## Li2HgB2 (R-3m)
r2SCAN results
formation energy per atom: -0.22 eV/atom

## Na4SnS4 (P-421c)
r²SCAN+rVV10 results
formation energy per atom: -1.15 eV/atom

## PdHBr (P3m1)
r²SCAN+rVV10 results
formation energy per atom: -0.10 eV/atom

## Ba(BF₄)₂ (barium tetrafluoroborate) (C2/m)
r2SCAN results
formation energy per atom: -3.50 eV/atom

## SrHgSn2O6 (Pmn21)
r2SCAN results
formation energy per atom: -1.83 eV/atom

## K₄HgP₂ (potassium mercury phosphide) (R-3m)
r²SCAN+rVV10 results
formation energy per atom: -0.48 eV/atom

## LiLa₂N₄(N₃) (P-1)
PBE results
formation energy per atom: -0.41 eV/atom

## Ca₃Ni₂N₃ (calcium nickel nitride) (I4/mmm)
r2SCAN results
formation energy per atom: -0.79 eV/atom

## Tl2TeO3 (Cm)
r2SCAN results
formation energy per atom: -0.94 eV/atom

## Ba₃MoN₃ (barium molybdenum nitride) (P6₃/m)
r²SCAN+rVV10 results
formation energy per atom: -0.95 eV/atom

## Mg-Al compound MgAl₂ (I4/mmm)
PBEsol results
formation energy per atom: 0.02 eV/atom

## Mg₂SnS₄ (magnesium tin sulfide) (Cmmm)
r2SCAN results
formation energy per atom: -1.17 eV/atom

## K₂AgAs (potassium silver arsenide) (Cmcm)
r²SCAN+rVV10 results
formation energy per atom: -0.49 eV/atom

## Li-Zn-Al compound LiZnAl₂ (P4/mmm)
PBEsol results
formation energy per atom: -0.10 eV/atom

## Cu₂CoAlO₄ (copper cobalt aluminum oxide) (P-3m1)
r2SCAN results
formation energy per atom: -1.70 eV/atom

## Ba-Ag compound BaAg (Pm-3m)
r2SCAN results
formation energy per atom: -0.23 eV/atom

## Rb₂BaTa₂O₇ (rubidium barium tantalum oxide) (I4/mmm)
r2SCAN results
formation energy per atom: -2.97 eV/atom

## CaAu₂O₄ (calcium gold oxide) (I4₁/a)
r2SCAN results
formation energy per atom: -1.24 eV/atom

## LaCuSi (lanthanum copper silicide) (P-6m2)
r2SCAN results
formation energy per atom: -0.65 eV/atom

## KCdP (potassium cadmium phosphide) (Pnma)
HSE06+D3 results
formation energy per atom: -0.45 eV/atom

## cubic yttrium oxyfluoride (F-43m)
r2SCAN results
formation energy per atom: -4.16 eV/atom
measured: YOF (R-3m): formation enthalpy = -1235 kJ/mol (powder, 298 K, oxide melt drop solution calorimetry)

## LiPdTe (P4/nmm)
r2SCAN results
formation energy per atom: -0.69 eV/atom

## NO₂ClF₂ (P1)
r²SCAN+D4 results
formation energy per atom: -0.48 eV/atom

## NaRhH₃ (sodium rhodium hydride) (Pm-3m)
PBEsol results
formation energy per atom: -0.31 eV/atom